Calculations on K1 Li12 Na1 S7 (space group P-6) with r2SCAN+rVV10 yield a net magnetic moment μ of 0.0 Bohr magnetons per atom.

Calculations on 3R-LiTiS2 (space group R-3m) with r2SCAN yield a mass density of 3.04 g/cm³, a decomposition energy (negative if stable) of 7 meV per atom, an atomization energy per atom of 4.67 eV atom⁻¹ and a DOS at EF of 0.24 per eV per atom.

Calculations on As1 H2 Rb1 (space group Amm2) with r2SCAN yield an atomic volume of 22 A^3/atom.

Experimentally, PbWO4 (I41/a) has a volume of 14.99 Å³/atom (290 K, diffraction). With r2SCAN+rVV10, we obtain for scheelite-type PbWO4 (space group I4_1/a) an atomic volume of 15 A^3/atom.

With r2SCAN, we obtain for Ti3PtBe3Si2 (space group P-62m) a ΔEf of -0.7 eV atom⁻¹.

With r2SCAN+rVV10, we obtain for I1 K1 Se2 Tl4 (space group I4/mcm) an electron DOS mass of 0.14 m_0, an effective electron mass mn* in the direction of lowest mass of 0.09 m_0, a largest principal value of the conduction-band effective mass tensor of 0.19 m_0, an energy separation to the next conduction band at the CBM of 0.64 eV, a hole density-of-states effective mass of 0.31 m_0 and a minimum eigenvalue of the hole effective-mass tensor of 0.13 m_0.

With r2SCAN+rVV10, we obtain for Nb6C3P2Cl2 (space group P-3m1) a ΔEf of -1.0 eV atom⁻¹.

With PBEsol, we obtain for Li5 Pt3 Sb3 (space group I-4m2) (wavelength: 633, thickness: 10) a reflectance contrast between polarisations at 633 nm of 1 points.

With r2SCAN, of the electrons alone, at long wavelengths, we obtain for B2 Nb1 O8 Ta1 (space group I-4m2) a real part of the refractive index of 2.262 and a Δn of 0.005.

With r2SCAN+rVV10, we obtain for Pd1 S2 Se2 Zr1 (space group R-3m) (no spin) a ΔEf of -1.0 eV atom⁻¹.

Calculations on Cl3 In1 Mg1 (space group R3m) with GW (G₀W₀@r2SCAN) yield a calculated band gap of 5.7 eV.

Calculations on Ga1 O4 Sb1 (space group P2_1/c) with r2SCAN+rVV10 with independent particles and HSE06's gap, at long wavelengths yield an independent-particle birefringence Δn in the long-wavelength limit of 0.091 and a n(0) (IPA) of 1.94.

With r2SCAN, for the best-conducting or the mean polarisation, we obtain for Cd2 Mg1 Pt1 (space group Fm-3m) a lowest plasmon resonance energy (max-conductivity or avg. polarization) of 2.15 eV.

With PBE, we obtain for Lu2IrH3I2 (space group P3m1) an atomic volume of 22 A^3/atom.

With PBEsol, we obtain for Co1 La1 Si3 (space group I4mm) a resistivity of a square wire of width 8 nm at 300 K of 41.2 μΩ-cm.

With r2SCAN+rVV10, we obtain for Mg1 N2 Th1 (space group P3m1) an average electron effective mass of 1.11 m_0.

Calculations on Cu3 Li2 Na1 Te3 (space group Imm2) with r2SCAN yield a r2SCAN starting-point direct band gap of 1.24 eV.

With r2SCAN, we obtain for Ge1 Mg1 P2 (space group P-4m2) an atomic volume of 22 A^3/atom.

In the lab, NiTe (NiAs type, P63/mmc) shows a density of 8.37 g/cm³ (X-ray density, X-ray powder diffraction). In the lab, NiTe (P63/mmc) shows a cohesive energy of 660 kJ/mol, or 3.42 eV per atom (heats of formation). With r2SCAN+rVV10, we obtain for NiTe (space group R-3m) a mass density of 7.84 g/cm³, an atomization energy per atom of 3.85 eV atom⁻¹ and a DOS at EF of 0.509 per eV per atom.

Calculations on Ca3 Ga3 Ge2 Ni1 (space group P-62m) with PBE yield a net magnetic moment μ of 0.0 Bohr magnetons per atom.

Calculations on antiperovskite Rb3OBr with r2SCAN+rVV10 yield an atomic volume of 32 A^3/atom.

Calculations on Ba1 Bi1 Tl6 (space group Fm-3m) with r2SCAN+rVV10 yield an atomic volume of 31 A^3/atom.

With G0W0 with the Bethe-Salpeter equation (from r2SCAN), we obtain for Ag1 Ba2 Na1 O4 (space group I4/mmm) (remark: estimated for the indirect exciton, with the direct one at 1.95 eV) a calculated optical bandgap at the G0W0/BSE level of 1.83 eV.

Calculations on PbPd(CN)4 (space group P2/c) with HSE06 yield a calculated band gap of 3.5 eV.